r²SCAN run on Co1 Ga2 La3 [C2/c] finished: bulk modulus B0 = 56 GPa
rVV10 run on body-centered cubic sodium finished: bulk modulus B0 = 9 GPa [measured: bulk modulus = 6.3 GPa (293 K)]
r²SCANh run on α-GeTe [R3m] finished: bulk modulus B0 = 32 GPa [measured: bulk modulus = 38.7 GPa (rhombohedral, ceramic, 300 K, derived from ultrasonic sound velocities)]
r²SCAN+D3 run on MgCu2 [Fd-3m] finished: bulk modulus B0 = 111 GPa [measured: bulk modulus = 87.99 GPa (298 K, adiabatic)]
revTPSS run on AlSb [F-43m] finished: bulk modulus B0 = 54 GPa [measured: bulk modulus = 58.2 GPa (zincblende)]
vdW-DF3-opt2 run on Au1 La1 Sb2 [P4/nmm] finished: bulk modulus B0 = 71 GPa
MS2 run on rock-salt lithium hydride finished: bulk modulus B0 = 38 GPa [measured: bulk modulus = 32.5 GPa (polycrystal, 298 K, 7Li isotope, adiabatic, ultrasound)]
r²SCAN run on Cr3 V5 [P4/mmm] finished: bulk modulus B0 = 167 GPa
r²SCAN run on Ge1 La1 N1 Ni1 [P4/nmm] finished: bulk modulus B0 = 135 GPa
optB86b-vdW run on bcc rubidium finished: bulk modulus B0 = 3 GPa [measured: bulk modulus = 2.6 GPa (cubic, 298 K)]
r²SCAN run on Te1 Zr3 [I-4] finished: bulk modulus B0 = 111 GPa
r²SCAN run on dimanganese nitride (Mn2N) [Cmcm] finished: bulk modulus B0 = 117 GPa